DFT results

PBEsol run on Co2Cu7Sn3 (P3m1) finished: crystal density = 9.487 g/cm³, ⟨dNN⟩ = 2.562 Å, lattice constant a = 4.228 Å, lattice constant c = 10.39 Å, mean distance between the cobalt site and the 14 closest atoms = 2.757 Å
HSE06 run on beta-bismuth(I) iodide finished: calculated direct gap Eg,dir = 1.192 eV; vs measured: band gap = 0.12 eV (at 316 K, by angle-resolved photoemission, on a single crystal)